DFT results

We ran DFT (PBEsol) on the BaMg2Sn2 (100) surface (P4/nmm, #129) (film 9.7 angstroms in thickness) and found that its γ_surf is 0.72 J/m². When a Ca atom occupying a Sr lattice site in BaSrPtZn (R3m, #160) (1 in every 7 substituted) is calculated with r²SCAN+SOC, the N(E) within ~0.4 eV of E_F is 0.703 states/eV per atom. When a neutral Te monovacancy (site 2 of 2) in a sheet of ordered MoS0.5Se0.5Te (relative to the pure elements, supercell of 36 atoms) is calculated with DFT-LDA (remark: doubtful: it includes the strain energy of another functional's geometry), the defect formation energy is 2.35 eV. When a neutral Mn monovacancy in Li2MnF5 (C2/c, #15) (32 atoms per supercell) is calculated with r2SCAN meta-GGA, the net spin magnetisation per cell is 3 Bohr magnetons and the largest on-site spin moment is 2.534 Bohr magnetons. When an Ir atom occupying a Ru lattice site (8-fold site) in Y3NbRu4 (P4/mmm, #123) (1 in every 16 substituted) is calculated with r2SCAN meta-GGA, the N(E) within ~0.4 eV of E_F is 0.445 states/eV per atom. We ran r2SCAN meta-GGA on a neutral Ca self-interstitial in CaRuPtSi2 (I-4m2, #119) (relative to the pure elements, supercell of 25 atoms) (remark: doubtful) and found that its defect formation energy is 5.29 eV. When a neutral vanadium monovacancy in V3Ag2SbS6 (P-62m, #189) (relative to the pure elements, supercell of 36 atoms) is calculated with DFT-LDA (remark: doubtful: it includes the strain energy of another functional's geometry), the defect formation energy is 5.24 eV. When the Sc2RuBi (110) surface (P4/mmm, #123) (film 6.9 angstroms in thickness) is calculated with r²SCAN+SOC, the WF is 3.93 eV. When an Ag atom occupying a Pd lattice site (site 2 of 3) in Pd3Cu3In2 (Pmmm, #47) (1 in every 12 substituted) is calculated with HSE06 hybrid DFT, the N(E) within ~0.4 eV of E_F is 0.277 states/eV per atom. We ran r2SCAN meta-GGA on Sr2Pt4GeSb3 (P-4m2) and found that its N(E) within ~0.4 eV of E_F is 0.451 states/eV per atom. We ran PET-OMAD-S (machine-learned potential) on HfNb2Ga2 (P4/mbm, #127) and found that its incompressibility is 141 GPa. We ran HLE16 on a neutral N monovacancy (next to 1 Al and 5 Sc) in Sc6AlN7 (R-3, #148) (28 atoms per supercell) and found that its theoretical maximum bandgap in the neighbourhood of the Fermi energy is 0.772 eV and its theoretical E_LUMO − E_HOMO is 0.000 eV. We ran r²SCAN+rVV10 on the MgPbS2 (100) surface (C2/m, #12) (film 5.6 angstroms in thickness) and found that its ionization potential (IP) is 4.89 eV. When a Cl atom occupying a S lattice site (site 2 of 5) in a sheet of ZrSn4S10 (1 in every 20 substituted) is calculated with DFT (PBEsol) (remark: doubtful: the cell isn't fully relaxed), the net spin magnetisation per cell is 0.332 Bohr magnetons and the largest on-site spin moment is 0.034 Bohr magnetons. We ran PET-OMat-S (machine-learned potential) on Ge substituting for Ga (site 4 of 4) in Ga4Al2PSb5 (P3m1) (1 in 12) and found that its ΔE_sub is 0.80 eV. When an atomically thin sheet of TaPdNiTe3 is calculated with r2SCAN meta-GGA, the WF is 4.67 eV. When ordered Si0.5Ge0.5S2 (P21, #4) is calculated with rMGGAC, the average electron effective mass is 1.00 m_e. We ran r2SCAN meta-GGA on a Cl atom occupying a Te lattice site (site 1 of 2) in ordered SnS1.5Te0.5 (P1, #1) (1 in every 4 substituted) (remark: doubtful: it includes the strain energy of another functional's geometry) and found that its ΔE_sub is -1.35 eV. When D019 WCo3 (P63/mmc, #194) is calculated with optPBE-vdW, the N(E) within ~0.4 eV of E_F is 0.866 states/eV per atom, the electron spin polarization in an energy window around E_F is -4.72 % and the largest on-site spin moment is 0.345 Bohr magnetons. We ran DFT (PBEsol) on a neutral Ge self-interstitial in La3AgAl3Ge2 (P31m, #157) (27 atoms per supercell) and found that its N(E) within ~0.4 eV of E_F is 0.432 states/eV per atom. We ran DFT (PBEsol) on the CsAlSe2 (100) surface (C2/c, #15) (film 10.6 angstroms in thickness) and found that its conduction band minimum below the vacuum level is 2.46 eV. We ran DFT (PBEsol) on a neutral Sr monovacancy in SrPdAg4 (P-6m2, #187) (36 atoms per supercell) and found that its N(E) within ~0.4 eV of E_F is 0.275 states/eV per atom. When a neutral Zr monovacancy in LaZr2Ir2 (I4/mmm, #139) (relative to the pure elements, supercell of 25 atoms) is calculated with HSE06 hybrid DFT (remark: doubtful: it includes the strain energy of another functional's geometry), the defect formation energy is 3.77 eV. When Sc2FeCo3 (P63/mmc, #194) is calculated with PBEsol+DMFT, the theoretical VBM–CBM gap is 0.00 eV. When a vanadium atom occupying a Ta lattice site (3-fold site) in Ta3AlC2 (P63/mmc, #194) (1 in every 24 substituted) is calculated with HSE06 hybrid DFT, the N(E) within ~0.4 eV of E_F is 0.143 states/eV per atom. As measured, ZnSiP2 (I-42d) has a band gap of 2.07 eV (experimental pseudodirect gap quoted from Landolt-Börnstein). We ran HISS on chalcopyrite-type ZnSiP2 and found that its theoretical maximum bandgap in the neighbourhood of the Fermi energy is 2.294 eV and its theoretical E_LUMO − E_HOMO is 2.294 eV. When an atomically thin sheet of ordered Hf0.5Zr0.25Ti0.25Se2 (C2/m, #12) (1 ML) is calculated with HSE06+D3, the cleavage energy is 0.26 J/m². When the Zn3Sb2 (100) surface (P-1, #2) (film 8.4 angstroms in thickness) is calculated with r2SCAN meta-GGA, the ionization potential (IP) is 4.58 eV. We ran r²SCAN+rVV10 on Li substituting for Ti in beta-Ti3Au (Pm-3n) (1 in 24) and found that its N(E) within ~0.4 eV of E_F is 1.035 states/eV per atom. We ran DFT (PBEsol) on the ordered Hf0.5Zr0.5NbN2 (11-20) surface (P3m1, #156) (film 7.6 angstroms in thickness) and found that its theoretical VBM–CBM gap is 0.00 eV. We ran vdW-DF-C09 on Ti3Cr2Si3 (P63/mcm, #193) and found that its N(E) within ~0.4 eV of E_F is 0.776 states/eV per atom. When a neutral Rh monovacancy in RhAu2Bi4 (C2/m, #12) (28 atoms per supercell) is calculated with r2SCAN meta-GGA, the average outward movement of the atoms coordinating the defect site is 0.021 Å and the greatest distance moved by any host atom is 0.521 Å.